Calculated properties

alpha-GeTe [R3m, no. 160] by rVV10 => bulk modulus 33 GPa [observed: bulk modulus = 38.7 GPa (rhombohedral, ceramic, 300 K, derived from ultrasonic sound velocities)]
zincblende Si0.5Ge0.5 by r²SCAN+rVV10 => energy relative to the Pmm2 structure 3.20 meV/atom
cubic La2Si2O7 [Fd-3m, no. 227], ε_[001] = -0.8%, uniaxial by MACE-MPA-0+D3(BJ) (machine-learned potential) => volume 11.2 Å³ per atom [observed: unstrained La2Si2O7 (P-1): volume = 13.17 Å³/atom (diffraction)]
AuHO2, sheet by PBEsol+D4 => calculated band gap 1.48 eV
zincblende HfC [F-43m, no. 216] by HSE03 (remark: doubtful: the step to a band edge, which was taken from another method's bands, may not hold here) => calculated smallest direct gap 0.778 eV
InGaAl2N4 [Cm], -2% biaxial strain in the (001) plane by PBEsol => hole mass (harmonic mean over directions) 0.552 m_e, energy relative to the unstrained cell 9.976 meV/atom, mean in-plane stress, positive in tension -6.752 GPa
cubic TiMoCo4 [F-43m, no. 216] by optB88-vdW => calculated band gap 0.00 eV
θ-Al2O3, (001) plane strained biaxially by +1% by PBEsol => volume 9.6 Å³ per atom [observed: unstrained Al2O3 (C2/m): volume = 9.37 Å³/atom (diffraction)]
rhombohedral ordered In0.5Ga0.5Se [R3m, no. 160] by PET-OMAD-S+D3(BJ) (machine-learned potential) => formation energy -0.45 eV per atom
tetragonal Ba3ZrSn2O9 [P4/mmm, no. 123] by SevenNet-l3i5 (machine-learned potential) (remark: without LO-TO splitting) => highest zone-center phonon frequency 667 cm⁻¹
tetragonal Pb2ZrHfO6 [P4mm, no. 99], (001) plane strained biaxially by -0.5% by PBE => mean electron effective mass 0.33 electron masses
orthorhombic YAgSTe [Pmm2, no. 25], (001) plane strained biaxially by +2% by r2SCAN => lattice constant a 4.514 Å, lattice constant b 5.259 Å, lattice constant c 4.456 Å, density 5.594 g/cm³, mean distance to the nearest neighbour 2.686 Å, shortest distance from Ag to its first shell of neighbours 2.574 Å
zincblende SiC by LDA => energy relative to the R3m structure 0.51 meV/atom
Hf6TaB7 [C2/m] by PET-OMat-S (machine-learned potential) => bulk modulus 169 GPa
ordered InTe0.5Se0.5, 2D form by PBEsol+D3(BJ) => lowest optical phonon at the zone centre (negative if imaginary) 32.83 cm⁻¹
rhombohedral HgCuTa2O6 [R32, no. 155] by PBEsol => formation energy -1.95 eV per atom
trigonal In3GaTeSe3 [P3m1, no. 156] by PBE+D3(BJ) => lattice constant a 4.046 Å, lattice constant c 16.54 Å, density 5.514 g/cm³, mean distance to the nearest neighbour 2.653 Å, shortest distance from In to its first shell of neighbours 2.618 Å, longest distance from In to its first shell of neighbours 2.791 Å
tetragonal rutile VO2, ε_[001] = -1%, uniaxial by PBEsol => mean transverse strain 0.278 %
B2 PtAl [Pm-3m, no. 221], (001) plane strained biaxially by +0.75% by PBE => calculated band gap 0.00 eV [observed: unstrained PtAl (P213): band gap = 0 eV (a metal, no gap)]
cubic LiCNi3 [Pm-3m, no. 221] by r²SCAN+rVV10 => density of states within about 0.2 eV of the Fermi level 0.599 states/eV per atom, spin polarisation near the Fermi level 47.44 %, largest spin moment on one atom 0.281 μB
orthorhombic Ge3Si11 [Imm2, no. 44], ε_[100] = +1.5%, uniaxial by GFN1-xTB (tight binding) => hole mass (harmonic mean over directions) 0.282 m_e, energy relative to the unstrained cell 1.769 meV/atom, uniaxial stress, positive in tension 1.667 GPa
orthorhombic KInOSe [Pmm2, no. 25], ε_[100] = -1.2%, uniaxial by PBEsol => lattice constant a 3.541 Å, lattice constant b 4.175 Å, lattice constant c 6.866 Å, density 4.072 g/cm³, mean distance to the nearest neighbour 2.352 Å, shortest distance from In to its first shell of neighbours 2.118 Å
hexagonal NaScF4 [P-6, no. 174], (11-20) plane strained biaxially by +1% by rSCAN => calculated band gap 6.57 eV
monoclinic ZrPtS4 [P2/m, no. 10] by MACE-MPA-0+D3(BJ) (machine-learned potential) => volume 20.3 Å³ per atom